Calculated properties

Formula  Symmetry  Case  measured  Theory  Remark  Result
Os2CoGe  F-43m  -  -  DFT-LDA  -  atomic volume 13.2 Å3/atom
VTi3Se8  P-3m1  -  -  r2SCAN+rVV10  -  enthalpy of formation -1.19 eV/atom
Zn2AgLa  Fm-3m  -  -  vdW-DF-cx  -  atomic volume 19.8 Å3/atom
Cu3Co3Mo4  P3m1  -  -  r2SCAN meta-GGA  -  density 9.320 g/cm³; average nearest-neighbor distance ⟨dNN⟩ 2.576 angstrom; cell length a 2.659 angstrom; cell length c 21.85 angstrom; ⟨dNN⟩ (Cu site, 12-fold coordination) 2.634 angstrom
Ni3C  P6_322  (10-10) biaxial strain, ε = +1.5%  -  DFT-LDA  -  computed band-gap energy 0.00 eV
Ti2CoSi2  C2/m  -  -  TM  -  DOS within ~0.2 eV of EF 0.757 states/eV per atom
Fe2Co2Si  R-3m  -  -  DFT-LDA  -  magnetic moment 1.28 μB per atom
C18H10Cl2O2S2  P-1  at 2 gigapascals  C18H10Cl2O2S2 (P-1): a = 3.861, b = 8.825, c = 11.232 Å (single crystal, 130 K, single-crystal X-ray diffraction, on the paper's own axes)  HSE06+D3  -  cell length a 3.698 angstrom; b 8.556 angstrom; cell length c 11.00 angstrom; density 1.887 g/cm³; average nearest-neighbor distance ⟨dNN⟩ 1.262 angstrom; smallest first-neighbour distance of oxygen 1.224 angstrom
ordered Na0.25Li0.75O  P1  P1-ordered  -  SevenNet-0+D3(BJ) (machine-learned potential)  -  θD from elastic constants 511.1 K
Zr2TiCo3Cu6  Fmmm  +1.6% biaxial strain in the (001) plane  -  DFT (PBEsol)  -  DOS within ~0.4 eV of EF 0.370 states/eV per atom; strain-induced change in total energy 5.087 meV atom⁻¹; ⟨σ∥⟩ (tension positive) 4.003 GPa
Cu2BeI4  I-42m  -  -  r2SCAN meta-GGA  -  electron effective mass m* 0.26 mₑ
SnCdAg2TeS2Se  Cm  uniaxially strained by -1.2% along [010]  -  SCAN0  -  computed lowest direct bandgap 1.537 eV
scheelite VLuO4  -  uniaxially strained by +3% along [110]  unstrained VLuO4 (I41/amd): volume 12.80 Å³/atom (298 K, diffraction)  PET-MAD-S 1.6 (machine-learned potential)  -  atomic volume 11.4 Å3/atom
AuCr4GeC2  P-6m2  -  -  SevenNet-0 (machine-learned potential)  -  atomic volume 11.3 Å3/atom
monoclinic TaBiBa2O6  -  uniaxially strained by +1.5% along [001]  TaBiBa2O6 (R-3): band gap 3.2 eV (film, 40 nm, optical absorption)  HSE06 hybrid DFT  -  computed band-gap energy 3.44 eV
Li4Cd5  I4/mmm  -  -  r2SCAN meta-GGA  -  atomic volume 19.3 Å3/atom
Ga7InSe5S3  P3m1  at 1.5 gigapascals  -  HSE06+D3  -  computed lowest direct bandgap 1.881 eV
Sn2Cu2Ce  I4/mmm  -  -  DFT (PBEsol)  doubtful  DOS within ~0.2 eV of EF 2.578 states/eV per atom
Hf2SnS5Te  P3m1  -  -  r2SCAN+D3(BJ)  -  computed band-gap energy 0.00 eV
LaPdPb  P-6m2  on the lattice of LaPdGa  -  SCAN+rVV10  -  DOS within ~0.2 eV of EF 0.555 states/eV per atom; Fermi-surface average of vF 4.395 10⁵ m/s
AgF2H  R-3m  (0001) biaxial strain, ε = -1%  -  PET-OMat-S+D3(BJ) (machine-learned potential)  -  strain-induced change in total energy 0.286 meV atom⁻¹; ⟨σ∥⟩ (tension positive) -0.315 GPa
BiGaPt2Hf2  P-4m2  -  -  r2SCAN meta-GGA  -  stiffness matrix element C13 114.2 GPa; stiffness matrix element C33 216.5 GPa; stiffness matrix element C44 68.70 GPa; Poisson's ratio (Voigt–Reuss–Hill average) 0.317; polycrystalline longitudinal elastic wave velocity vl 4.108 km/s; polycrystalline shear wave velocity 2.126 km/s
MnBaSb  P4/nmm  -  -  DFT-LDA  not the ground state  computed band-gap energy 0.00 eV
SnCuO2  C2/m  -  -  r2SCAN+D3(BJ)  doubtful  computed band-gap energy 0.59 eV
CoZr2Ge2  C2/m  at 20 gigapascals  -  r2SCAN meta-GGA  -  atomic volume 15.1 Å3/atom
AgZnBi  C2/m  +1.2% biaxial strain in the (010) plane  -  HSE06 hybrid DFT  -  DOS within ~0.2 eV of EF 0.210 states/eV per atom; strain-induced change in total energy 1.290 meV atom⁻¹; ⟨σ∥⟩ (tension positive) 0.776 GPa
RuMnBr6  C2/m  (010) biaxial strain, ε = -2.4%  -  rev-vdW-DF2  -  atomic volume 25.4 Å3/atom
GaInSSe  R3m  (0001) in-plane biaxial strain of +1.6%, no out-of-plane cell relaxation  -  rVV10  -  strain-induced change in total energy 3.969 meV atom⁻¹; ⟨σ∥⟩ (tension positive) 1.457 GPa
Lu4CSeS  Imma  -  -  MS-B86bl  doubtful: it includes the strain energy of another functional's geometry  enthalpy of formation -1.09 eV/atom
NiZrGe  Pnma  -  -  r2SCAN meta-GGA  -  atomic volume 15.5 Å3/atom
Ni3IrY4  I4/mmm  -  -  mBEEF  doubtful: it includes the strain energy of another functional's geometry  enthalpy of formation -0.50 eV/atom
TaGaO4  P1  -  -  SOGGA  -  electron effective mass m* 2.69 mₑ